Computed values

Task: estimate the PBEsol result for NbZrN2 (P3m1) (+1.5% shear strain between [0001] and [1-100]).
Answer: computed electronic band gap 0.00 eV

Q: What does PBE0@PBE give for Ga2B3N3As2 (Cm, monoclinic) (at p = 6 GPa)?
A: The computed electronic band gap is 1.82 eV.

Task: estimate the PBE result for Co10NiCu (P3m1, trigonal).
Answer: computed electronic band gap 0.00 eV

Q: What does r2SCAN give for Al2Pd3 (Fmmm)?
A: The computed electronic band gap is 0.00 eV.

Task: estimate the PBEsol result for GaAl2F9 (P4/mmm) (-1.5% uniaxial strain along [110], other dimensions held).
Answer: computed electronic band gap 5.12 eV

Task: estimate the PBEsol result for Na2MnGeS4 (I-42m, tetragonal) (under biaxial strain of -2.4% in the (110) plane).
Answer: computed electronic band gap 1.24 eV

Measurements on NbP (I41md) find a band gap of 0 eV (a metal, no gap).
Q: What does revPBE give for NbP (niobium phosphide) (I41md, tetragonal)?
A: The computed electronic band gap is 0.00 eV.

Q: What does PBE give for AgSbNb2O7 (I-4m2, tetragonal) (at p = 2.5 GPa)?
A: The computed electronic band gap is 1.22 eV.

Q: What does r2SCAN give for CaPbTi2O6 (P4/mmm)?
A: The computed electronic band gap is 2.34 eV.

Task: estimate the PBE result for Hf2ZrNbS8 (P-3m1, trigonal) (under biaxial strain of -3% in the (0001) plane).
Answer: computed electronic band gap 0.00 eV

Q: What does rVV10 give for CrNbS4 (P-6m2, hexagonal) (at p = 6 GPa) (remark: doubtful)?
A: The computed electronic band gap is 0.00 eV.

Task: estimate the r2SCAN result for SnGeSiS6 (Cc, monoclinic) ((001) in-plane biaxial strain of -3%, no out-of-plane cell relaxation).
Answer: computed electronic band gap 2.12 eV

Task: estimate the HSE06@PBE result for rhombohedral KNbO3 (R3m) (+1% uniaxial strain along [11-20], other dimensions held).
Answer: computed electronic band gap 4.31 eV

Q: What does HSE06 give for cubic MnZrF6 (Fm-3m)?
A: The computed electronic band gap is 5.67 eV.

Task: estimate the r2SCAN result for Na2CO3 (C2/m) (+1.5% biaxial strain in the (001) plane).
Answer: computed electronic band gap 4.81 eV

Q: What does PW91 give for GeWO5 (I4mm, tetragonal)?
A: The computed electronic band gap is 1.83 eV.

Task: estimate the r2SCAN+D3(BJ) result for In4S3Se3 (P2/m, monoclinic) (under biaxial strain of +1.5% in the (001) plane).
Answer: computed electronic band gap 0.46 eV

Task: estimate the LDA result for AuCu2 (I4/mmm, tetragonal).
Answer: computed electronic band gap 0.00 eV

Q: What does HSE06@PBE give for InGa2Al3As6 (Cm, monoclinic) (under biaxial strain of -1.5% in the (001) plane)?
A: The computed electronic band gap is 1.41 eV.

Task: estimate the PBEsol result for Hf2Ta3WC6 (C2, monoclinic).
Answer: computed electronic band gap 0.00 eV

Q: What does HSE06@PBE give for SnPbSi2O8 (Imm2, orthorhombic) (at p = 5 GPa)?
A: The computed electronic band gap is 3.26 eV.

As measured, GeO2 (rutile, P42/mnm) has a band gap of 4.68 eV.
Q: What does GW (G0W0@PBE) give for β-cristobalite-type germania (I-42d, tetragonal)?
A: The computed electronic band gap is 6.49 eV.

Q: What does PBE give for La2CoIn5Ga5 (I-4m2, tetragonal) (under biaxial strain of -0.5% in the (100) plane)?
A: The computed electronic band gap is 0.00 eV.

Task: estimate the LDA result for W2Si3Ge (Amm2) (+1.6% biaxial strain in the (001) plane).
Answer: computed electronic band gap 0.00 eV

Q: What does PBE0@PBE give for GeBiSb3S7 (P3m1, trigonal) (at p = 1 GPa) (remark: doubtful: the step to a band edge, which was taken from another method's bands, may not hold here)?
A: The computed electronic band gap is 1.24 eV.

Q: What does GW (G0W0@PBE) give for Mg2ZnO3 (P-3m1) (+2% biaxial strain in the (0001) plane)?
A: The computed electronic band gap is 5.29 eV.

Task: estimate the PBE result for NaGa4 (I4/mmm, tetragonal) (under biaxial strain of -3.6% in the (001) plane).
Answer: computed electronic band gap 0.00 eV

Q: What does AM05 give for PbZr3O4F6 (Fm-3m) (at 4 GPa)?
A: The computed electronic band gap is 2.74 eV.

Task: estimate the PBE result for Ca2Ag3Ga3 (Pm) (-1.5% biaxial strain in the (010) plane).
Answer: computed electronic band gap 0.00 eV

As measured, Cd0.5Zn0.5S0.5Se0.5 (wurtzite, P63mc) has a band gap of 2.45 eV (film, 300 K, optical transmission).
Q: What does r2SCAN give for CdZnSSe (P3m1, trigonal) (uniaxial [0001] strain of -0.8%)?
A: The computed electronic band gap is 1.18 eV.

Experiment gives Si0.5Ge0.5 (alloy, amorphous) an optical gap of 1.43 eV (film, hydrogenated a-Si,Ge:H, about 50 at.% Ge, magnetron sputtered, Tauc plot).
Q: What does PBE0@PBE give for SiGe (P63mc, hexagonal) (strained +1.5% in shear between [11-20] and [1-100])?
A: The computed electronic band gap is 1.31 eV.

Q: What does PW91 give for Sn3Ge (P-4m2, tetragonal) (under biaxial strain of -1.6% in the (001) plane)?
A: The computed electronic band gap is 0.00 eV.